Simulation summary

C3 N6 Y2 (#167), +3.6% (0001) biaxial strain / HSE06 / calculated energy band gap 5.20 eV
Hg2 Mg1 Se5 Zn2 (#119) / PET-OMAD-S (machine-learned potential) / bulk elastic modulus 54 GPa
CrPd2Ni (I-4m2) / TASK / magnetization M 0.20 μB per atom
Ba2 Mg5 Si3 (#99) / r²SCAN / ρ 3.127 g/cm³ / average nearest-neighbour interatomic distance 2.856 Å / a 4.646 Å / unit-cell parameter c 11.82 Å / mean first-shell distance at the Ba site 3.575 Å
Ge1 La1 N2 O2 Y1 (#156) / LAK / mean atomic volume 17.6 Å³/atom
M-type GdTaO4 (#15) / PBEsol+SOC / magnetization M 1.16 μB per atom; vs experiment: saturation moment per atom 1.147 μB (powder, saturating magnetisation at 2 K and 9 T)
Li1 Rb1 Te2 Zn1 (#119) / r²SCAN / mean atomic volume 29.8 Å³/atom
Al1 B1 Ba1 F2 O3 (#176), at 12 GPa / r²SCAN / electron effective mass 0.94 m_0
C1 O2 (#62), at 3 GPa / r2SCAN+D3(BJ) (remark: without LO-TO splitting) / highest optical phonon frequency at Γ 2433 cm⁻¹; vs experiment: C1 O2 (alpha-C1 O2 (cubic), Pa-3): highest zone-centre phonon 2344 cm⁻¹ (film, 65 K, infrared transmission spectroscopy)
As1 Ba1 F1 Hg1 (#129), at the lattice parameters of BaCdAsF / HSE06 / calculated lowest direct band-gap energy E_dir 0.280 eV
As2 Co5 Sn1 (#71) / optB86b-vdW / N(E) within ~0.2 eV of E_F 1.090 states/eV per atom / spin polarisation near the Fermi level -18.69 % / largest atomic spin magnetic moment 0.480 Bohr magnetons
H4 Pt1 Sr1 (#71), applied [001]–[100] shear of +2.25% / PBEsol / hole effective mass m_h* harmonically averaged over directions 0.422 m_0 / E(ε) − E(0) 0.275 meV/atom / shear stress 0.332 GPa
Ge1 Se1 Te1 (#71), at 4.5 GPa / LDA / N(E) within ~0.2 eV of E_F 0.368 states/eV per atom
Ga1 La1 Ni2 (#194) / PBEsol / bulk elastic modulus 92 GPa
Al8 Au2 Pd1 Y4 Zn1 (#8), uniaxially strained by -1.5% along [001] / PBEsol / N(E) within ~0.4 eV of E_F 0.367 states/eV per atom / E(ε) − E(0) 2.068 meV/atom / uniaxial stress (tension positive) -2.417 GPa
Ca3 Nb2 O9 Sn1 (#164) / CHGNet 0.3.0 (machine-learned potential) / lowest optical-branch frequency at the BZ center (negative for an imaginary mode) -151.5 cm⁻¹
Hf7 N4 Ta1 (#156) / HSE12s / calculated energy band gap 0.00 eV
As1 Mo1 P1 (#29), +2% (001) biaxial strain / PET-MAD-S 1.6 (machine-learned potential) / mean atomic volume 16.6 Å³/atom
Mo5 Nb1 W3 (#44) / PET-OMat-S (machine-learned potential) / mean atomic volume 16.2 Å³/atom
Gd2Ni2In (P4/mbm) / LDA+U+SOC / N(E) within ~0.2 eV of E_F 0.668 states/eV per atom / largest atomic spin magnetic moment 6.888 Bohr magnetons / magnitude of the largest atomic orbital magnetic moment 0.012 Bohr magnetons
Ag3 Sc3 Se4 Te2 (#12), applied [001]–[010] shear of +3.38% / r²SCAN / E(ε) − E(0) 1.010 meV/atom / shear stress 0.410 GPa
Cd1 S1 Se1 Zn1 (#186), +2% biaxial (10-10) strain at constant perpendicular cell length / HSE06 / average nearest-neighbour interatomic distance 2.455 Å / shortest Cd–neighbor distance in the first coordination shell 2.559 Å / longest Cd–X distance (X = first-shell neighbor) 2.699 Å
C1 Mg1 Sc2 Sn1 (#123) / MACE-MPA-0 (machine-learned potential) / ΔE_f -0.58 eV/atom
Ag1 Br2 Cl2 K2 Li1 (#25) / LDA (remark: doubtful: it includes the strain energy of another functional's geometry) / ΔE_f -1.59 eV/atom
Fe2 Ru1 Se9 Sr3 (#164) / PBEsol (remark: doubtful) / calculated energy band gap 0.00 eV
Fe2 O1 Sc4 (#139), at the lattice parameters of Sc4Ga2O / PBEsol / magnetization M 0.26 μB per atom
Lu3ScSb4 (Pm-3m), +3% uniaxial strain along [111] / r2SCAN+rVV10 / 589 nm reflectivity 41.05 % / n at 589 nm 3.634 / k (589 nm) 1.784 / n at 193 nm 1.502 / k (193 nm) 1.971
Ga2 In4 Se3 Te3 (#156), +2.4% biaxial (0001) strain at constant perpendicular cell length / HSE06+D3 / average nearest-neighbour interatomic distance 2.679 Å / shortest In–neighbor distance in the first coordination shell 2.623 Å / longest In–X distance (X = first-shell neighbor) 2.809 Å
Ba4 Ga3 Pb1 (#25) / MACE-MPA-0 (machine-learned potential) / lowest optical-branch frequency at the BZ center (negative for an imaginary mode) 13.65 cm⁻¹
Zr2Co3NiSi4 (C222) / r²SCAN / magnetization M 0.10 μB per atom
Cu3 Fe6 Ni2 Pd1 (#123) / PBEsol (remark: without LO-TO splitting) / highest optical phonon frequency at Γ 283 cm⁻¹
C2F6Hg2O6S2 (P-1), at 1.5 GPa / DD-r2SCANH / calculated lowest direct band-gap energy E_dir 6.787 eV